DFT results

At the GAM level, CuInSn (space group R3̄m, rhombohedral) shows a volume per atom of 23.4 Å^3/atom.
At the PBEsol level, Al₅Ga (space group P6̄m2, hexagonal) shows a ΔE_f of 0.03 eV atom⁻¹.
According to LDA, InO (space group I4/mmm, tetragonal) ((001)-plane biaxial strain: +2%, cell clamped out of plane) has a strain energy of 9.222 meV/atom and a half-trace of the in-plane stress tensor (compression negative) of 4.322 GPa.
According to PBEsol+D3(BJ), Li₂SSe₂Si (space group Cc, monoclinic) (remark: doubtful: it includes the strain energy of another functional's geometry) has a ΔH_mix relative to Li₂SiSe₃ (Cc) and Li₂SiS₃ (Cc) of -3.120 meV/atom.
According to MS2, AgN₂Ti₃ (space group P6₃/mmc, hexagonal) (remark: doubtful: the average over energy may be far from the value at the Fermi level itself, and can even change the other way) has a DOS near E_F (about ±0.4 eV) of 0.590 states/eV per atom.
At the r2SCAN+rVV10 level, CsNaPbF6 (space group P312) shows a computed lowest direct bandgap of 4.521 eV.
According to PBEsol, ZrCoAs (space group F-43m) (-1.2% biaxial strain in the (001) plane) has a min. optical phonon freq. at Γ (imag. as negative) of 217.8 cm-1, a mean κ_lat (T = 300 K) of 23.32 W/(m·K), a κ_L (⊥ c, 300 K) of 23.55 W/(m·K), a lattice contribution to the c-axis thermal conductivity at room temperature of 22.88 W/(m·K) and a κ_l,avg (300 K, no isotope scattering) of 24.04 W/(m·K).
At the PBEsol level, AuInNiSn (space group P3m1, trigonal) shows an elastic tensor component C13 of 82.68 GPa, an elastic tensor component C33 of 195.0 GPa, an elastic tensor component C44 of 52.34 GPa, a Drude plasma energy ħω_p averaged over directions of 6.947 eV, an ω_p (basal plane) of 7.715 eV and an intraband plasma frequency ω_p (E ∥ c) of 5.073 eV.
According to PBEsol, AuLaPdPt (space group Pmmm, orthorhombic) (remark: without LO-TO splitting) has an ω_max(Γ) of 160 cm-1.
At the PET-OMAD-S (machine-learned potential) level, AlAs₅Ga₂In₂ (space group I4̄m2, tetragonal) shows a bulk modulus of 60 GPa.
At the PBEsol level, GaO₂PS₂ (space group P1, triclinic) shows a bulk modulus of 26 GPa.
In experiments on AlNi (Pm-3m), the volume is 11.96 Å³/atom (diffraction). At the r2SCAN level, AlNi (space group Imma, orthorhombic) (remark: doubtful: it relaxed to a cell whose proportions differ from the given one's by over 8%) shows a volume per atom of 11.9 Å^3/atom.
According to HSE06, Ca₂GeSe₄Sn (space group P2/m, monoclinic) has a computed electronic band gap of 1.50 eV.
According to PBEsol, BaS₆Sc₂Sr (space group Cm, monoclinic) has a S-wave velocity of the polycrystalline material of 2.346 km s⁻¹ and a Debye temperature from elastic constants of 267.8 K.
According to BLYP, MnO₃Si (space group R3̄, rhombohedral) (in the MnGeO₃ lattice) has a maximum spin magnetic moment on a single atom of 4.535 μ_B.
According to PBE0-1/3, Pb2Sn2Se2TeS (space group Cm) (remark: doubtful: it includes the strain energy of another functional's geometry) has a ΔH_mix relative to PbSnSeTe (C2/m) and PbSnSeS (C2/m) of -1.402 meV/atom.
At the LDA level, Ba₂OTe (space group P4/mmm, tetragonal) (remark: doubtful: it includes the strain energy of another functional's geometry) shows a ΔH_mix relative to BaO (Fm3̄m) and BaTe (Fm3̄m) of 560.0 meV/atom.
At the MACE-MPA-0 (machine-learned potential) level, Au₂InPdSb (space group P3m1, trigonal) (in the PdNi₂InSb lattice) shows a min. optical phonon freq. at Γ (imag. as negative) of 96.99 cm-1.
According to r2SCAN, Cd3S2Se (space group R3m) has a min. optical phonon freq. at Γ (imag. as negative) of 33.77 cm-1.
Experiment gives LaO2Rb (R-3m) a volume of 19.82 Å³/atom (diffraction). According to LDA, LaO₂Rb (space group R3m, rhombohedral) has a volume per atom of 18.7 Å^3/atom.
According to HSE06, Au₂BaY (space group P4/mmm, tetragonal) has a mean Fermi velocity ⟨v_F⟩ of 5.430 10⁵ m/s.
According to AM05, Ge₂LaPtSn (space group I4mm, tetragonal) has a ΔE_f of -0.73 eV atom⁻¹.
According to evGW@r2SCAN, SiSn (space group I2₁2₁2₁, orthorhombic) has a computed lowest direct bandgap of 0.638 eV.
According to LDA, Sb₂Se₂Te (space group R3m, rhombohedral) (uniaxial strain ∥ [11̄00]: +2.4%) has a computed electronic band gap of 0.00 eV.